Computed values

crystal	space group	theory	cell volume per atom [Å³/atom]	measured
CaIr4Be2Zn2	I4/mmm, #139	r²SCAN	14.5	-
Cd2AlPN4	I-42m	r2SCANh	11.9	-
YbNiSi2	Cmcm	r²SCAN	16.0	-
Cs2Na2SnSe4	Ibam, #72	PBE	36.9	-
Cs3Fe3O4(SeO4)2	C2	PBE	22.5	-
δ-GaSe	P6_3mc, #186	r2SCAN+D3	24.6	volume 24.41 Å³/atom (diffraction)
Mn5AsTe4	R-3m, #166	r²SCAN	22.9	-
ZrMoZn	Imma, #74	r²SCAN	17.4	-